First-principles data

formula & symmetry & case & method & average volume per atom [Å³ per atom] & experiment \\
\hline
hexagonal ordered Ti$_{0.5}$Zr$_{0.5}$N & P-6m2, no. 187 & - & GGA-PBEsol & 10.6 & - \\
tetragonal Na$_2$La$_2$Ti$_3$O$_{10}$ & I4/mmm, no. 139 & at 4 GPa & GGA-PBEsol & 11.9 & Na2La2Ti3O10 (I4/mmm) at ambient pressure: volume 12.36 Å³/atom (diffraction) \\